Relaxed structures from a DFT study of Cl on Te's site in CdTe (F-43m)

They can include metastable forms and reference structures, such as a clean host or a free molecule. Learned potentials proposed many of the starting structures, and made any amorphous part.

A periodic cell (Cd27ClTe26, charge +1), relaxed in r2SCAN+rVV10:
54
Lattice="9.7754 0 -9.7754 0 9.7754 -9.7754 9.7754 9.7754 0" pbc="T T T"
Cl 11.575 11.204 -18.102
Te 14.656 14.624 -17.925
Te 17.958 17.928 -17.933
Te 11.408 8.15 -14.698
Te 14.66 11.395 -14.692
Te 17.927 14.653 -14.674
Te 14.69 17.9 -14.693
Te 8.125 11.355 -14.643
Te 11.467 14.685 -14.629
Cd 6.527 6.515 -13.044
Cd 9.822 9.775 -13.021
Cd 6.495 13.023 -13.014
Cd 13.051 12.994 -13.012
Cd 9.78 16.315 -13.012
Te 11.4 4.848 -11.402
Te 8.171 8.123 -11.432
Te 14.661 8.133 -11.407
Te 4.893 11.335 -11.414
Te 11.41 11.397 -11.391
Te 17.952 11.389 -11.4
Te 8.146 14.649 -11.414
Te 14.683 14.639 -11.425
Te 11.461 17.908 -11.411
Cd 9.816 6.539 -9.791
Cd 6.581 9.767 -9.786
Cd 13.038 9.767 -9.78
Cd 3.321 13.024 -9.842
Cd 9.77 13.04 -9.778
Cd 16.274 12.989 -9.792
Cd 13.04 16.235 -9.783
Cd 9.815 19.515 -9.819
Te 8.113 4.907 -8.21
Te 4.888 8.136 -8.209
Te 14.648 11.394 -8.153
Te 11.403 14.641 -8.15
Te 11.406 8.146 -8.148
Te 8.157 11.395 -8.149
Cd 13.052 6.538 -6.557
Cd 16.286 9.774 -6.565
Cd 3.26 3.265 -6.513
Cd 6.492 6.542 -6.532
Cd 3.313 9.73 -6.537
Cd 9.771 9.774 -6.515
Cd 6.539 13.031 -6.524
Cd 9.782 16.281 -6.527
Cd 9.487 3.567 -6.227
Te 4.896 4.875 -4.893
Te 8.149 8.126 -4.898
Te 11.403 11.392 -4.904
Cd 3.264 6.514 -3.266
Cd 6.524 9.758 -3.263
Cd 13.044 9.764 -3.323
Cd 9.777 13.028 -3.284
Cd 6.525 6.517 -0.008

A periodic cell (Cd27ClTe26, charge -1), relaxed in r2SCAN+rVV10:
54
Lattice="9.7754 0 -9.7754 0 9.7754 -9.7754 9.7754 9.7754 0" pbc="T T T"
Cd 16.305 16.294 -19.503
Cl 11.444 11.377 -19.119
Te 14.655 14.628 -17.894
Te 17.961 17.93 -17.889
Cd 12.562 10.246 -16.244
Cd 10.633 12.164 -16.126
Te 8.194 11.409 -14.703
Te 11.369 14.613 -14.724
Te 11.388 8.125 -14.622
Te 14.687 11.412 -14.633
Te 17.912 14.665 -14.62
Te 14.67 17.908 -14.646
Cd 9.781 3.249 -12.978
Cd 6.509 6.531 -12.96
Cd 9.679 9.71 -13.025
Cd 3.245 9.784 -13.008
Cd 13.1 13.141 -13.044
Te 4.985 11.383 -11.468
Te 11.402 11.4 -11.502
Te 11.416 17.808 -11.461
Te 11.356 4.975 -11.414
Te 14.676 8.117 -11.391
Te 17.821 11.441 -11.412
Te 8.136 14.661 -11.405
Te 8.112 8.116 -11.276
Te 14.686 14.687 -11.284
Cd 13.009 9.804 -9.83
Cd 9.805 13.014 -9.829
Cd 3.311 6.605 -9.661
Cd 6.435 9.739 -9.664
Cd 6.618 3.378 -9.611
Cd 9.668 6.427 -9.615
Te 11.409 8.15 -8.167
Te 8.163 11.408 -8.16
Te 14.653 11.389 -8.164
Te 11.392 14.642 -8.155
Te 4.702 8.341 -7.956
Te 8.351 4.7 -7.867
Cd 6.511 6.519 -6.668
Cd 6.507 0.031 -6.489
Cd 3.267 3.259 -6.516
Cd 0.028 6.492 -6.47
Cd 13.006 6.532 -6.491
Cd 9.78 9.774 -6.516
Cd 6.55 13.012 -6.477
Te 4.902 4.9 -4.914
Te 8.12 8.121 -4.925
Te 11.398 11.405 -4.872
Cd 6.574 3.266 -3.332
Cd 3.269 6.528 -3.282
Cd 9.758 6.468 -3.332
Cd 6.506 9.755 -3.28
Cd 3.412 3.41 -0.243
Cd 9.642 9.636 -0.228

A periodic cell (Cd27ClTe26, atomic moments summing to 0.5 μB), relaxed in r2SCAN+rVV10 with forces of up to 0.11 eV/Å left:
54
Lattice="9.7754 0 -9.7754 0 9.7754 -9.7754 9.7754 9.7754 0" pbc="T T T"
Cl 11.391 11.338 -17.931
Te 14.647 14.632 -17.93
Te 17.94 17.92 -17.914
Te 11.396 8.148 -14.685
Te 8.164 11.386 -14.678
Te 14.653 11.406 -14.69
Te 11.42 14.648 -14.684
Te 17.929 14.641 -14.675
Te 14.678 17.9 -14.68
Cd 9.783 9.778 -13.032
Cd 6.521 13.026 -13.039
Cd 13.034 13.033 -13.04
Cd 9.789 16.302 -13.034
Cd 16.307 16.286 -13.048
Te 11.407 4.858 -11.393
Te 8.161 8.123 -11.422
Te 14.664 8.138 -11.411
Te 4.889 11.375 -11.403
Te 11.411 11.396 -11.412
Te 17.943 11.404 -11.4
Te 14.681 14.64 -11.424
Te 8.15 14.659 -11.416
Te 11.442 17.921 -11.404
Cd 6.523 3.257 -9.773
Cd 9.791 6.521 -9.782
Cd 6.553 9.771 -9.796
Cd 13.039 9.777 -9.781
Cd 3.262 13 -9.784
Cd 9.776 13.037 -9.788
Cd 13.053 16.262 -9.789
Cd 9.782 19.523 -9.794
Te 8.168 4.871 -8.162
Te 11.412 8.139 -8.153
Te 4.885 8.151 -8.184
Te 8.156 11.395 -8.156
Te 14.667 11.393 -8.153
Te 11.413 14.643 -8.159
Cd 6.519 0.005 -6.521
Cd 3.271 3.261 -6.517
Cd 9.774 3.258 -6.515
Cd 6.516 6.524 -6.535
Cd 13.042 6.52 -6.53
Cd 3.269 9.756 -6.532
Cd 9.781 9.775 -6.524
Cd 6.527 13.034 -6.534
Cd 9.787 16.274 -6.526
Te 4.897 4.883 -4.893
Te 8.151 8.138 -4.897
Te 11.412 11.39 -4.899
Cd 0.017 3.257 -3.271
Cd 3.257 6.517 -3.266
Cd 6.521 9.775 -3.265
Cd 13.058 9.773 -3.289
Cd 6.522 6.518 -0.002

A periodic cell (Cd27ClTe26, charge +1), relaxed in r2SCAN+rVV10:
54
Lattice="9.7754 0 -9.7754 0 9.7754 -9.7754 9.7754 9.7754 0" pbc="T T T"
Te 14.717 14.691 -17.866
Te 17.945 17.918 -17.887
Cl 11.323 11.308 -17.836
Cd 9.753 13.008 -16.227
Te 11.384 8.155 -14.682
Te 8.156 11.338 -14.655
Te 14.639 11.411 -14.709
Te 11.445 14.625 -14.684
Te 17.935 14.661 -14.654
Te 14.669 17.923 -14.647
Cd 6.54 13.022 -13.053
Cd 6.526 6.526 -13.035
Cd 9.801 9.771 -12.975
Cd 13.065 13.042 -13.008
Cd 9.818 16.283 -13.047
Te 11.386 4.906 -11.444
Te 8.148 8.129 -11.392
Te 14.686 8.136 -11.414
Te 4.892 11.38 -11.407
Te 11.431 11.406 -11.399
Te 17.924 11.427 -11.419
Te 8.165 14.651 -11.427
Te 14.682 14.664 -11.401
Te 11.428 17.935 -11.386
Cd 6.525 3.275 -9.757
Cd 3.266 6.505 -9.767
Cd 9.792 6.526 -9.764
Cd 6.555 9.794 -9.769
Cd 13.054 9.766 -9.794
Cd 9.784 13.045 -9.788
Cd 6.568 16.303 -9.791
Te 11.422 8.145 -8.159
Te 4.89 8.153 -8.169
Te 8.176 11.399 -8.153
Te 14.67 11.395 -8.166
Te 11.42 14.641 -8.156
Te 8.199 4.847 -8.145
Cd 3.294 3.265 -6.528
Cd 6.55 6.527 -6.524
Cd 13.036 6.559 -6.511
Cd 3.264 9.748 -6.517
Cd 9.78 9.758 -6.528
Cd 16.269 9.779 -6.535
Cd 6.578 13.015 -6.506
Cd 9.805 16.257 -6.524
Te 4.914 4.88 -4.904
Te 8.171 8.136 -4.886
Te 11.415 11.396 -4.927
Cd 3.292 6.549 -3.304
Cd 6.507 9.779 -3.29
Cd 13.021 9.793 -3.289
Cd 9.806 13.014 -3.297
Cd 3.458 3.484 -0.161
Cd 9.707 9.736 -0.048

A periodic cell (Cd27ClTe26, atomic moments summing to 0.5 μB), relaxed in r2SCAN+rVV10 with forces of up to 0.16 eV/Å left:
54
Lattice="9.7754 0 -9.7754 0 9.7754 -9.7754 9.7754 9.7754 0" pbc="T T T"
Cd 12.999 12.973 -19.491
Cl 11.412 11.318 -17.93
Te 14.661 14.631 -17.923
Te 17.963 17.926 -17.903
Cd 6.538 9.778 -16.276
Cd 13.017 9.804 -16.332
Cd 9.847 12.98 -16.34
Cd 13.063 16.296 -16.291
Te 11.413 8.16 -14.686
Te 8.191 11.397 -14.683
Te 14.666 11.402 -14.69
Te 11.433 14.636 -14.684
Te 17.948 14.636 -14.657
Te 14.698 17.898 -14.654
Cd 6.553 6.508 -13.023
Cd 3.3 9.775 -13.033
Cd 9.794 9.787 -13.029
Cd 6.535 13.009 -13.033
Cd 13.052 13.031 -13.032
Cd 9.812 16.297 -13.028
Te 11.436 4.861 -11.381
Te 8.175 8.135 -11.406
Te 14.686 8.131 -11.41
Te 4.886 11.398 -11.378
Te 11.428 11.391 -11.401
Te 17.959 11.396 -11.384
Te 14.689 14.64 -11.406
Te 8.161 14.655 -11.413
Te 11.444 17.927 -11.381
Cd 6.541 3.259 -9.76
Cd 3.289 6.502 -9.769
Cd 9.81 6.523 -9.773
Cd 6.553 9.79 -9.787
Cd 13.068 9.774 -9.775
Cd 9.793 13.048 -9.785
Cd 6.543 16.295 -9.761
Cd 0.048 9.784 -9.748
Te 8.2 4.862 -8.15
Te 4.892 8.167 -8.163
Te 11.434 8.135 -8.141
Te 8.178 11.396 -8.147
Te 14.687 11.389 -8.139
Te 11.434 14.641 -8.143
Cd 3.297 3.266 -6.497
Cd 0.027 6.498 -6.511
Cd 6.538 6.527 -6.545
Cd 9.801 9.775 -6.511
Cd 6.545 13.039 -6.527
Te 4.924 4.889 -4.886
Te 8.17 8.132 -4.892
Te 11.436 11.387 -4.884
Cd 3.266 6.522 -3.271
Cd 6.537 9.779 -3.265
Cd 0.04 3.255 -3.248

A periodic cell (Cd27ClTe26, charge -1), relaxed in r2SCAN+rVV10:
54
Lattice="9.7754 0 -9.7754 0 9.7754 -9.7754 9.7754 9.7754 0" pbc="T T T"
Cl 12.445 11.292 -18.04
Te 17.86 17.903 -17.875
Te 14.692 14.727 -17.819
Cd 19.52 16.306 -16.29
Cd 16.301 13.042 -16.23
Cd 12.846 16.177 -16.177
Cd 16.206 19.471 -16.192
Te 11.073 14.44 -14.886
Te 11.402 8.188 -14.699
Te 8.102 11.367 -14.655
Te 14.66 11.463 -14.56
Te 17.928 14.682 -14.604
Te 14.501 17.859 -14.608
Cd 12.836 13.161 -13.141
Cd 9.78 3.252 -12.999
Cd 12.98 6.533 -13.024
Cd 9.746 9.796 -13.021
Cd 16.296 9.767 -12.996
Cd 6.563 13.047 -13.04
Cd 9.933 16.288 -13.015
Cd 16.222 16.302 -13.006
Cd 12.899 19.487 -12.911
Te 4.958 11.332 -11.466
Te 8.158 8.097 -11.401
Te 14.628 8.137 -11.387
Te 11.384 11.41 -11.395
Te 17.882 11.426 -11.413
Te 8.158 14.689 -11.402
Te 14.51 14.684 -11.435
Te 11.435 4.837 -11.337
Te 11.157 18.108 -11.198
Cd 3.574 13.14 -9.871
Cd 6.487 3.365 -9.841
Cd 16.298 6.537 -9.762
Cd 9.748 13.048 -9.756
Cd 12.896 16.393 -9.836
Cd 9.778 6.506 -9.723
Cd 6.539 9.743 -9.744
Cd 13.037 9.824 -9.745
Cd 9.613 0.591 -9.167
Te 4.929 8.036 -8.164
Te 8.138 4.875 -8.126
Te 11.409 8.151 -8.124
Te 8.131 11.396 -8.11
Te 14.71 11.411 -8.138
Te 11.393 14.662 -8.128
Cd 9.55 2.493 -7.236
Cd 3.275 3.255 -6.523
Cd 6.559 6.486 -6.466
Cd 9.762 9.768 -6.473
Cd 3.509 9.686 -6.419
Te 4.866 4.883 -4.853
Te 11.413 11.4 -4.869
Te 8.161 8.118 -4.828

A periodic cell (Cd27ClTe26, charge +1), relaxed in r2SCAN+rVV10 with forces of up to 0.13 eV/Å left:
54
Lattice="9.7754 0 -9.7754 0 9.7754 -9.7754 9.7754 9.7754 0" pbc="T T T"
Te 14.691 14.665 -17.885
Te 17.914 17.889 -17.884
Cl 11.384 11.334 -17.808
Cd 13.009 9.795 -16.281
Cd 9.789 13.017 -16.283
Te 11.381 8.15 -14.689
Te 8.177 11.36 -14.686
Te 14.653 11.411 -14.683
Te 11.435 14.624 -14.678
Te 17.917 14.659 -14.657
Te 14.669 17.905 -14.651
Cd 6.541 13.013 -13.066
Cd 6.526 6.525 -13.015
Cd 9.789 9.772 -13.005
Cd 13.053 13.033 -13.007
Cd 9.792 16.28 -13.049
Te 11.366 4.893 -11.439
Te 8.149 8.138 -11.393
Te 14.667 8.128 -11.429
Te 4.907 11.351 -11.428
Te 11.42 11.392 -11.405
Te 17.924 11.416 -11.416
Te 8.146 14.649 -11.43
Te 14.674 14.659 -11.396
Te 11.437 17.904 -11.4
Cd 6.51 3.259 -9.764
Cd 9.773 6.533 -9.754
Cd 13.051 9.764 -9.796
Cd 9.776 13.037 -9.808
Cd 3.274 6.501 -9.748
Cd 6.535 9.766 -9.744
Te 11.426 8.132 -8.159
Te 8.164 11.401 -8.16
Te 14.668 11.38 -8.163
Te 11.403 14.634 -8.164
Te 8.177 4.847 -8.148
Te 4.867 8.159 -8.134
Cd 9.785 9.764 -6.55
Cd 6.529 6.515 -6.506
Cd 13.029 6.537 -6.505
Cd 16.268 9.78 -6.51
Cd 6.559 13.013 -6.513
Cd 13.052 13.032 -6.545
Cd 9.798 16.249 -6.519
Te 4.894 4.863 -4.901
Te 8.17 8.136 -4.9
Te 11.408 11.391 -4.931
Cd 3.263 6.527 -3.299
Cd 6.519 9.764 -3.285
Cd 13.014 9.782 -3.3
Cd 9.788 13.011 -3.311
Cd 3.466 3.462 -0.21
Cd 9.648 9.639 -0.1
Cd 6.528 6.518 -0.026

A periodic cell (Cd27ClTe26, charge +1), relaxed in r2SCAN+rVV10:
54
Lattice="9.7754 0 -9.7754 0 9.7754 -9.7754 9.7754 9.7754 0" pbc="T T T"
Cl 11.412 11.356 -17.938
Te 14.665 14.64 -17.907
Te 17.94 17.914 -17.911
Te 11.389 8.138 -14.685
Te 8.158 11.365 -14.676
Te 14.661 11.411 -14.681
Te 11.438 14.65 -14.674
Te 17.927 14.651 -14.673
Te 14.678 17.904 -14.674
Cd 6.529 6.514 -13.045
Cd 9.796 9.778 -13.017
Cd 6.522 13.031 -13.039
Cd 13.04 13.028 -13.022
Te 11.385 4.864 -11.412
Te 8.155 8.129 -11.421
Te 14.662 8.134 -11.408
Te 4.891 11.358 -11.409
Te 11.415 11.396 -11.406
Te 17.937 11.409 -11.406
Te 8.152 14.648 -11.412
Te 14.678 14.65 -11.422
Te 11.437 17.914 -11.404
Cd 9.793 6.54 -9.781
Cd 6.56 9.773 -9.778
Cd 13.037 9.776 -9.78
Cd 9.78 13.031 -9.785
Cd 16.279 13.023 -9.781
Cd 13.041 16.256 -9.783
Te 8.156 4.871 -8.184
Te 4.884 8.139 -8.185
Te 11.412 8.141 -8.154
Te 8.162 11.392 -8.154
Te 14.661 11.392 -8.157
Te 11.413 14.636 -8.16
Cd 3.267 3.256 -6.522
Cd 6.521 6.519 -6.522
Cd 13.041 6.54 -6.533
Cd 3.314 9.717 -6.481
Cd 9.782 9.772 -6.525
Cd 16.279 9.777 -6.536
Cd 6.549 13.024 -6.528
Cd 9.792 16.26 -6.534
Cd 9.707 3.329 -6.448
Te 4.894 4.873 -4.897
Te 8.153 8.135 -4.899
Te 11.41 11.388 -4.907
Cd 3.271 6.515 -3.267
Cd 9.776 6.519 -3.261
Cd 6.521 9.762 -3.263
Cd 13.038 9.771 -3.298
Cd 9.785 13.021 -3.293
Cd 3.336 3.314 -0.081
Cd 9.743 9.722 -0.052
Cd 6.524 6.516 -0.013

A periodic cell (Cd64ClTe63, charge +1), relaxed in r2SCAN+rVV10:
128
Lattice="-13.0339 0 13.0339 0 13.0339 13.0339 -13.0339 13.0339 0" pbc="T T T"
Cd -6.513 6.507 0.005
Cd -6.528 3.268 3.271
Cd -6.534 9.794 3.265
Cd -0.142 3.409 3.401
Te -11.415 11.434 4.847
Te -4.883 4.888 4.888
Te -8.15 8.146 4.881
Te -14.658 14.624 4.886
Cd -6.508 0.005 6.508
Cd -13.018 6.515 6.514
Cd -6.518 6.52 6.519
Cd -16.287 9.772 6.514
Cd -9.774 9.791 6.497
Cd -3.26 9.773 6.52
Cd -13.008 13.029 6.548
Cd -6.529 13.032 6.5
Cd -16.295 16.288 6.524
Cd -9.765 16.271 6.55
Te -8.15 4.881 8.145
Te -11.392 8.146 8.142
Te -4.886 8.144 8.149
Te -14.659 11.401 8.143
Te -8.147 11.405 8.141
Te -14.66 17.922 8.143
Te -17.928 14.663 8.156
Te -11.402 14.665 8.17
Cd -6.53 3.264 9.79
Cd -9.773 6.503 9.786
Cd -3.258 6.518 9.777
Cd -19.546 9.774 9.772
Cd -13.026 9.773 9.769
Cd -6.515 9.774 9.774
Cd -0.005 9.794 9.793
Cd -16.28 13.038 9.77
Cd -9.767 13.025 9.788
Cd -3.239 13.031 9.79
Cd -13.041 16.303 9.79
Cd -6.512 16.285 9.772
Cd -9.777 19.543 9.772
Te -11.418 4.852 11.427
Te -14.661 8.146 11.396
Te -8.147 8.141 11.407
Te -17.903 11.393 11.392
Te -11.403 11.398 11.404
Te -4.881 11.406 11.407
Te -21.192 14.622 11.416
Te -14.657 14.657 11.406
Te -8.141 14.663 11.404
Te -17.92 17.916 11.41
Te -11.395 17.919 11.408
Te -14.655 21.181 11.409
Cd -13.013 6.55 13.022
Cd -16.285 9.769 13.037
Cd -9.768 9.782 13.03
Cd -26.036 13.027 13.023
Cd -19.504 13.025 13.024
Cd -13.027 13.029 13.034
Cd -6.524 13.026 13.03
Cd -22.781 16.284 13.007
Cd -16.281 16.291 13.03
Cd -9.775 16.281 13.036
Cd -3.289 16.272 13.022
Cd -19.559 19.54 13.034
Cd -13.03 19.542 13.031
Cd -16.269 22.828 13.033
Cd -9.764 22.766 13.022
Te -14.662 4.89 14.618
Te -21.195 11.422 14.623
Cl -24.395 14.625 14.622
Te -17.933 8.157 14.663
Te -11.405 8.162 14.664
Te -14.659 11.399 14.659
Te -8.142 11.4 14.665
Te -17.907 14.659 14.66
Te -11.403 14.656 14.662
Te -4.905 14.666 14.664
Te -21.201 17.886 14.677
Te -14.655 17.916 14.661
Te -8.146 17.916 14.659
Te -17.915 21.183 14.652
Te -11.4 21.169 14.659
Te -14.619 24.471 14.674
Cd -16.301 6.525 16.285
Cd -9.763 6.55 16.271
Cd -13.041 9.784 16.303
Cd -22.794 13.023 16.267
Cd -16.279 13.029 16.289
Cd -9.774 13.029 16.287
Cd -3.287 13.028 16.27
Cd -19.516 16.291 16.295
Cd -13.029 16.286 16.289
Cd -16.288 19.549 16.278
Cd -9.772 19.54 16.289
Cd -19.543 22.807 16.288
Cd -13.034 22.778 16.292
Te -14.661 8.14 17.921
Te -17.919 11.409 17.917
Te -11.397 11.4 17.921
Te -21.206 14.675 17.884
Te -14.656 14.658 17.918
Te -8.146 14.655 17.919
Te -24.392 17.923 17.921
Te -17.91 17.924 17.923
Te -11.401 17.915 17.916
Te -21.171 21.179 17.921
Te -14.662 21.171 17.923
Te -17.916 24.435 17.921
Cd -9.775 9.77 19.546
Cd -13.029 13.028 19.54
Cd -16.29 16.277 19.549
Cd -9.771 16.289 19.54
Cd -19.543 19.55 19.549
Cd -26.058 19.56 19.559
Te -14.656 11.408 21.179
Te -17.919 14.65 21.18
Te -11.401 14.66 21.167
Te -21.172 17.922 21.179
Te -14.663 17.923 21.169
Te -24.436 21.193 21.193
Te -17.917 21.181 21.177
Te -21.164 24.428 21.165
Cd -9.766 13.024 22.762
Cd -13.036 16.291 22.775
Cd -16.289 19.55 22.801
Te -17.919 17.922 24.431
Te -21.165 21.166 24.426
Te -14.622 14.674 24.467
Te -24.398 24.456 24.454

A periodic cell (Cd64ClTe63, charge -1), relaxed in r2SCAN+rVV10:
128
Lattice="-13.0339 0 13.0339 0 13.0339 13.0339 -13.0339 13.0339 0" pbc="T T T"
Cd -12.99 9.782 3.296
Cd -16.274 13.075 3.285
Cd -10.283 13.535 3.314
Cd -12.205 15.455 3.387
Te -4.864 4.902 4.846
Te -8.142 8.163 4.856
Te -11.395 11.382 4.938
Te -14.62 14.68 4.867
Cd -9.773 3.269 6.526
Cd -3.221 3.272 6.455
Cd -6.495 6.532 6.466
Cd -16.291 9.785 6.543
Cd -9.759 9.767 6.516
Cd -13.11 12.973 6.514
Cd -6.508 13.023 6.516
Te -8.124 4.913 8.121
Te -4.887 8.149 8.137
Te -11.417 8.16 8.136
Te -17.878 14.658 8.092
Te -11.4 14.663 8.068
Te -14.668 17.929 8.143
Te -14.691 11.378 8.228
Te -8.13 11.391 8.158
Cd -6.451 3.269 9.698
Cd -9.761 6.56 9.736
Cd -3.298 13.021 9.736
Cd -9.796 13.056 9.718
Cd -13.008 16.271 9.713
Cd -13.033 3.256 9.797
Cd -16.292 6.516 9.802
Cd -3.26 6.522 9.774
Cd -13.036 9.737 9.826
Cd -19.56 9.786 9.793
Cd -6.506 9.768 9.791
Cd -16.336 13.039 9.816
Cd -6.482 16.296 9.82
Te -11.452 5.001 11.345
Te -21.086 14.645 11.315
Te -8.136 8.137 11.418
Te -11.393 11.418 11.39
Te -4.875 11.398 11.419
Te -14.65 14.675 11.384
Te -8.158 14.653 11.389
Te -17.929 17.93 11.403
Te -11.414 17.912 11.386
Te -14.668 21.191 11.404
Te -14.661 8.107 11.471
Te -17.974 11.423 11.462
Cd -9.648 3.404 12.741
Cd -19.53 6.55 13.046
Cd -16.326 9.759 13.046
Cd -9.78 9.783 13.025
Cd -13.04 13.031 13.021
Cd -6.516 13.046 13.025
Cd -16.285 16.294 13.015
Cd -9.77 16.3 13.021
Cd -13.03 19.55 13.017
Cd -22.776 9.865 13.13
Cd -19.642 13.006 13.132
Cd -19.58 19.515 13.073
Cd -16.246 22.849 13.073
Cd -16.199 3.355 13.171
Cd -13.126 6.425 13.173
Cl -24.445 14.679 13.466
Te -17.916 21.183 14.647
Te -11.4 8.144 14.651
Te -17.932 8.158 14.727
Te -14.662 11.405 14.657
Te -8.14 11.406 14.662
Te -17.92 14.67 14.652
Te -11.405 14.665 14.651
Te -4.879 14.662 14.653
Te -21.225 17.864 14.678
Te -14.663 17.927 14.659
Te -8.143 17.921 14.657
Te -11.409 21.183 14.654
Te -14.597 24.492 14.68
Te -21.432 11.655 14.828
Te -14.393 4.616 14.878
Cd -16.168 6.395 16.165
Cd -19.676 9.902 16.213
Cd -9.819 6.497 16.315
Cd -13.027 9.767 16.288
Cd -16.294 13.038 16.285
Cd -9.778 13.036 16.286
Cd -19.554 16.251 16.328
Cd -13.033 16.291 16.288
Cd -6.51 16.284 16.289
Cd -16.296 19.557 16.293
Cd -9.781 19.551 16.285
Cd -19.547 22.803 16.292
Te -14.676 8.124 17.881
Te -17.939 11.401 17.892
Te -11.409 11.41 17.921
Te -14.668 14.668 17.923
Te -8.154 14.667 17.922
Te -24.46 17.877 17.893
Te -17.934 17.938 17.919
Te -11.41 17.924 17.924
Te -21.175 21.163 17.908
Te -14.675 21.192 17.919
Te -17.908 24.432 17.911
Te -21.159 14.65 17.96
Cd -13.043 6.48 19.489
Cd -16.305 9.757 19.499
Cd -9.767 9.77 19.533
Cd -6.513 13.026 19.537
Cd -16.299 16.311 19.546
Cd -22.749 16.366 19.53
Cd -13.049 19.558 19.548
Cd -13.042 13.035 19.556
Cd -19.562 19.55 19.578
Te -24.434 21.138 21.127
Te -14.685 11.387 21.153
Te -17.933 14.678 21.169
Te -11.412 14.672 21.184
Te -14.667 17.926 21.183
Te -17.925 21.183 21.204
Te -21.18 24.435 21.167
Te -21.159 17.944 21.253
Cd -13.043 9.714 22.732
Cd -9.783 13.04 22.808
Cd -22.812 19.593 22.846
Te -14.773 14.71 24.384
Te -24.42 24.347 24.354
Te -17.886 17.917 24.502
Te -21.196 21.229 24.494
Cd -13.169 12.918 25.781

A periodic cell (Cd64ClTe63, charge +1), relaxed in r2SCAN+rVV10:
128
Lattice="-13.0339 0 13.0339 0 13.0339 13.0339 -13.0339 13.0339 0" pbc="T T T"
Cd -6.521 6.519 0.017
Cd -13.044 13.031 0.013
Cd -6.525 3.26 3.262
Cd -3.242 6.503 3.262
Cd -9.809 13.046 3.26
Cd -13.036 16.282 3.261
Te -4.885 4.884 4.887
Te -8.147 8.148 4.883
Te -11.436 11.427 4.87
Te -14.641 14.64 4.869
Cd -6.523 0.009 6.527
Cd -9.767 3.272 6.505
Cd -3.246 3.269 6.508
Cd -13.028 6.512 6.521
Cd -6.515 6.521 6.518
Cd -0.005 6.503 6.508
Cd -16.293 9.776 6.523
Cd -9.763 9.798 6.501
Cd -3.258 9.78 6.519
Cd -6.533 13.033 6.499
Cd -13.044 13.032 6.556
Cd -9.772 16.291 6.556
Te -4.88 8.145 8.147
Te -11.396 8.152 8.137
Te -17.91 14.668 8.147
Te -8.147 4.886 8.156
Te -14.669 11.395 8.167
Te -8.143 11.411 8.15
Te -11.405 14.661 8.164
Te -14.658 17.918 8.153
Cd -16.3 6.52 9.78
Cd -9.779 6.521 9.774
Cd -3.259 6.518 9.78
Cd -19.553 9.773 9.784
Cd -13.023 9.768 9.785
Cd -6.509 9.775 9.773
Cd -0.004 9.789 9.79
Cd -16.293 13.041 9.789
Cd -9.773 13.036 9.789
Cd -19.552 16.289 9.778
Cd -13.034 16.296 9.789
Cd -6.514 16.282 9.778
Cd -9.787 19.552 9.78
Te -11.453 4.888 11.406
Te -14.671 8.147 11.409
Te -8.142 8.137 11.405
Te -17.922 11.4 11.415
Te -11.402 11.403 11.411
Te -4.882 11.41 11.407
Te -21.187 14.62 11.413
Te -14.66 14.664 11.414
Te -8.145 14.665 11.412
Te -17.929 17.92 11.411
Te -11.402 17.92 11.413
Te -14.657 21.178 11.412
Cd -9.646 3.401 12.896
Cd -16.3 9.772 13.046
Cd -9.761 9.784 13.027
Cd -3.24 9.794 13.028
Cd -13.032 13.034 13.039
Cd -6.523 13.032 13.035
Cd -16.281 16.307 13.028
Cd -9.779 16.29 13.04
Cd -3.294 16.3 13.031
Cd -13.035 19.544 13.035
Cd -19.55 19.554 13.041
Cd -9.776 22.783 13.035
Cd -13.047 6.555 13.055
Cd -19.521 13.027 13.062
Te -14.637 4.854 14.649
Te -17.925 8.145 14.681
Te -11.402 8.161 14.664
Te -21.224 11.438 14.655
Te -14.661 11.399 14.662
Te -8.141 11.402 14.671
Cl -24.458 14.637 14.693
Te -17.9 14.666 14.665
Te -11.402 14.657 14.667
Te -4.897 14.664 14.664
Te -21.185 17.918 14.709
Te -14.659 17.922 14.67
Te -8.148 17.917 14.667
Te -17.911 21.185 14.658
Te -11.404 21.168 14.664
Te -14.642 24.462 14.699
Cd -9.798 6.548 16.309
Cd -19.569 9.797 16.292
Cd -13.036 9.785 16.299
Cd -16.281 13.029 16.292
Cd -9.777 13.032 16.294
Cd -3.296 13.036 16.304
Cd -19.52 16.278 16.302
Cd -13.03 16.288 16.29
Cd -16.296 19.545 16.288
Cd -9.774 19.545 16.293
Cd -19.554 22.802 16.292
Cd -13.039 22.773 16.298
Te -14.659 8.142 17.923
Te -17.923 11.408 17.918
Te -11.4 11.401 17.928
Te -21.216 14.678 17.897
Te -14.665 14.667 17.919
Te -8.146 14.66 17.924
Te -24.423 17.883 17.905
Te -17.922 17.921 17.931
Te -11.408 17.921 17.919
Te -21.18 21.177 17.933
Te -14.67 21.168 17.931
Te -17.933 24.431 17.935
Cd -13.042 13.032 19.536
Cd -16.294 16.286 19.554
Cd -19.554 19.549 19.561
Cd -22.816 22.807 19.562
Te -14.66 11.41 21.187
Te -17.922 14.651 21.181
Te -11.408 14.669 21.157
Te -21.178 17.923 21.196
Te -14.672 17.925 21.182
Te -24.451 21.177 21.185
Te -17.926 21.18 21.187
Te -21.182 24.434 21.189
Cd -16.279 13.039 22.823
Cd -9.8 13.033 22.776
Cd -13.047 16.279 22.772
Te -17.932 17.927 24.439
Te -21.179 21.172 24.445
Te -14.638 14.685 24.473
Te -24.426 24.466 24.474
